PBE gives Bi substituting for Si (site 3 of 3) in Pt4Si3Ge in Pm (under -3% of biaxial strain in the (001) plane (on the ordered crystal's own axes), 16.7% Bi) a lattice constant a of 5.543 Å, a lattice constant b of 3.539 Å, a lattice constant c of 7.158 Å, a mean distance from the doped site to its 8 nearest neighbours of 3.019 Å and a change in volume per atom of 14.21 %.
PBEsol gives a CdMgO3Zn(11-20) slab in P3m1 (slab thickness = 6.2 Å) a calculated smallest direct gap of 1.012 eV.
In the lab, Cl4K2Pd (P4/mmm) shows a volume of 28.77 Å³/atom (diffraction). PBEsol gives Cl4K2Pd in P4/mmm a volume of 28.5 Å³/atom.
PET-OMAD-S (machine-learned potential) predicts that Cd4S4Se3TeZn4 in Pm has an energy of formation of -0.61 eV/atom.
PBEsol gives a CdHgSTe(11-20) slab in R3m (slab thickness = 6.6 Å) an ionization energy of 5.33 eV.
PBE+D3(BJ) predicts that a Li(110) slab in Im-3m (slab thickness = 7.3 Å) has a density of states within about 0.2 eV of the Fermi level of 0.495 states/eV per atom.
PBEsol predicts that CdO4Zn3 in Cm has a shear modulus (Hill average) of 29.11 GPa and a Young's modulus (Hill average) of 81.39 GPa.
PBEsol predicts that the Au_Ag defect (next to 12 Ag) in Ag3Al4 in I4/mmm (with 16.7% gold) (remark: doubtful) has a density of states within about 0.4 eV of the Fermi level of 0.306 states/eV per atom.